DFT results

compound; space group; case; functional; result; observed
cesium lithium phosphide CsLi2P; R-3m; -; DD-r2SCANH; calculated direct band gap 1.726 eV; -
intermetallic Sc6AlSn; P4/mmm; -; PET-OMAD-S (machine-learned potential); volume per atom 21.4 Å³ per atom; -
MgTaRh2; Fm-3m; -; BEEF-vdW; "near-Fermi-level density of states (DOS, window half-width ≈ 0.2 eV) 0.809 states/eV per atom; average v_F 3.044 10⁵ m/s"; -
V4AuC2P; P-6m2; -; PBEsol; B_0 223 GPa; -
indium gallium oxide InGaO3; Cmc2_1; -0.75% uniaxial strain along [100]; MACE-MPA-0+D3(BJ) (machine-learned potential); volume per atom 12.8 Å³ per atom; unstrained InGaO3 (P63/mmc): volume = 11.42 Å³/atom (diffraction)
magnesium gallium oxide MgGa4O7; C2/c; -; PBEsol; formation energy from the elements -2.06 eV per atom; -
V2CAl; R-3m; on the lattice of V2CSn; r²SCAN; "product of resistivity and electron mean free path in the ab plane 10.08 10⁻¹⁶ Ω m²; ρ_0λ along c 11.66 10⁻¹⁶ Ω m²"; -
zirconium niobium rhenium sulfide ZrNb2ReS8; P3m1; +1.6% biaxial strain in the (0001) plane; HISS; max. atomic spin moment m_s 0.688 μ_B; -
ScPtSn; F-43m; -; PET-MAD-S 1.6 (machine-learned potential); volume per atom 21.7 Å³ per atom; ScPtSn (P-62c): volume = 19.13 Å³/atom (diffraction)
scandium rhodium boride ScRh3B2; P6/mmm; on the lattice of YRh3B2; r²SCAN; "average nearest-neighbour interatomic distance 2.355 Å; average nearest-neighbor distance at the 20-coordinate Sc site 3.113 Å"; -
K4AuI2Cl; P2/m; -; r²SCAN; average electron effective mass 0.68 mₑ; -
BaGeAs; P-6m2; -; PET-MAD-S 1.6 (machine-learned potential); lowest q = 0 optical phonon frequency ν_opt (minus sign if imaginary) -81.92 cm^-1; -